Calculations on Fe2Si (P-3m1) (no spin) with PBEsol yield an a of 3.861 angstrom, a unit-cell parameter c of 4.754 angstrom, a volumetric mass density of 7.562 g/cm3 and an average distance from each atom to its closest neighbor of 2.342 angstrom. In the lab, Fe2Si (hexagonal, P-3m1) shows a = 4.052 Å. In the lab, Fe2Si (phase not stated) shows a density of 7 g/cm³. Calculations on Al4GaN2P3 (I-4m2) with PBE0 yield a theoretical band-gap energy of 1.27 eV. Calculations on In2La2OSc2 (I4/mmm) with HSE06 (remark: doubtful: the average over energy may be far from the value at the Fermi level itself, and can even change the other way) yield a D(E) averaged from about 0.2 eV below to about 0.2 eV above EF of 0.203 states/eV per atom. Calculations on Ti5Al2C3 (R-3m) (-2% biaxial strain in the (11-20) plane) with HSE06 yield a D(E) averaged from about 0.2 eV below to about 0.2 eV above EF of 0.226 states/eV per atom. Calculations on GePt3SiTi (P-6m2) with LDA (remark: doubtful: it includes the strain energy of another functional's geometry) yield a heat of formation of -0.42 eV per atom. With HISS+SOC, we obtain for La3Mg3Pd2Ru (P-62m) a theoretical band-gap energy of 0.00 eV. Calculations on Ba2O4Si (P21/m) (ε_biax = -3.6% in the (100) plane) with LAK (remark: doubtful) yield a reciprocal of the direction-averaged inverse hole effective mass of 7.767 m0. With PET-MAD-S 1.6 (machine-learned potential), we obtain for Al2Cu2Rh (P4/m) (ε_biax = -0.5% in the (001) plane) (remark: doubtful: it relaxed to a cell whose proportions differ from the given one's by over 8%) a strain energy of 0.225 meV atom⁻¹ and an average in-plane normal stress (+ tensile, − compressive) of -0.546 GPa. Calculations on AuO2Rh (P63/mmc) with N12 yield a volume of 12.6 Å3/atom. Calculations on CO2 (P42/mnm) (at 4 GPa) with PBEsol+D3(BJ) yield a volume of 11.2 Å3/atom. As measured, CO2 (Pa-3) at ambient pressure has a volume of 14.82 Å³/atom (150 K, diffraction). Calculations on Al2GaPd3Zr3 (Amm2) (50% unlike-species pairs, Amm2 ordering) with PBEsol yield a heat of formation of -0.79 eV per atom. Calculations on Al4CuIr2 (R-3m) with SevenNet-0 (machine-learned potential) yield a softest optical mode frequency at q = 0 (negative if unstable) of 62.29 cm-1.